Simulation summary

Task: estimate the LDA+SOC result for tetragonal Cu4HfSc (space group #123) (at the lattice parameters of ScHfAu4).
Answer: average DOS within approximately ±0.2 eV of the Fermi level 0.474 states/eV per atom

Experimentally, LaNi2P2 (I4/mmm) has a band gap of 0 eV (a metal, no gap).
Task: estimate the r2SCAN+SOC result for LaNi2P2 (space group I4/mmm).
Answer: calculated band gap 0.00 eV

Q: What does DFT (r2SCAN) give for tetragonal CdLiPTe4 (space group #82) (uniaxially strained by -2.4% along [110])?
A: The V/N is 34.0 Å3/atom.

Task: estimate the PET-OMat-S (machine-learned potential) result for NaCaLuH6 (space group P-6).
Answer: softest optical mode frequency at q = 0 (negative if unstable) 41.34 1/cm

Task: estimate the SG4 result for rhombohedral AuLaGe2 (space group #166) (remark: doubtful).
Answer: Drude plasma energy ħω_p averaged over directions 3.260 eV, intraband plasma frequency ωp (E ∥ ab) 3.397 eV and c-axis Drude plasma frequency 2.968 eV

Q: What does DFT-PBEsol give for monoclinic Ga2AlP2Sb (space group #8) (remark: doubtful)?
A: The average high-frequency dielectric constant is 11.82 and the static refractive index n(0) averaged over directions is 3.438.

Q: What does hybrid DFT (HSE06) give for tetragonal AuLa2LiO2Te2 (space group #115)?
A: The calculated band gap is 2.05 eV.

Task: estimate the hybrid DFT (HSE06) result for rhombohedral Al2Zn6MgLi3 (space group #160).
Answer: formation energy per atom -0.14 eV/atom

Task: estimate the hybrid DFT (HSE06) result for KNaRb2Se2 (space group P4mm).
Answer: calculated band gap 2.21 eV

Experimentally, WTe2 (1T' monolayer, Pmn21) has a band gap of 0.06 eV (monolayer, film, doped, ARPES).
Q: What does hybrid DFT (HSE06) give for 2H-tungsten telluride (uniaxially strained by +1% along [0001])?
A: The calculated band gap is 1.26 eV.

In the lab, HfO2 (P21/c) shows a volume of 11.53 Å³/atom (diffraction).
Q: What does PET-OMat-S (machine-learned potential) give for monoclinic hafnia?
A: The V/N is 11.7 Å3/atom.

Q: What does DFT (r2SCAN) give for monoclinic CaMgBa2Se4 (space group #10)?
A: The static relative permittivity is 17.3.